r2SCAN meta-GGA gives Hf3Pt (Pm-3n) a crystal density of 15.68 g/cm³, an avg. NN distance rNN of 2.764 Å, a unit-cell parameter a of 5.369 Å and an avg. NN distance at the Pt site (12 neighbors) of 3.001 Å.
DFT (PBEsol) gives tungsten tetraboride (Immm) an atomic volume of 8.5 Å³ per atom. When WB4 (P63/mmc) is measured, the volume is 7.42 Å³/atom (diffraction).
AM05 gives dipotassium disulfide (P6_3/mmc) (starting from the wurtzite structure) an average DOS within approximately ±0.2 eV of the Fermi level of 3.396 states/eV per atom and a ⟨vF⟩ of 0.687 10⁵ m/s.
HSE06+D3(BJ) gives Nb2W2S7Te (P3m1) an average DOS within approximately ±0.4 eV of the Fermi level of 0.334 states/eV per atom.
r2SCAN meta-GGA predicts that W2FePt9 (P4/mmm) has an average DOS within approximately ±0.4 eV of the Fermi level of 0.812 states/eV per atom, a spin polarisation in the vicinity of the Fermi level of -49.92 %, a G_Hill of 90.58 GPa, a modulus of elasticity (Hill average) of 244.6 GPa, a single-crystal elastic constant C11 of 362.4 GPa and a single-crystal elastic constant C12 of 233.6 GPa.
HSE06+D3(BJ) predicts that C5H5ClIAs (P2_1/m) has a calculated band gap of 3.27 eV.
LMBJ gives Ba2AlAgO4 (P4/mmm) a me* of 0.65 m_0.
r2SCAN+rVV10 predicts that SnSb4Te7 (P-3m1) (remark: doubtful: the gap is so narrow that the bands may be inverted) has a me* of 0.14 m_0.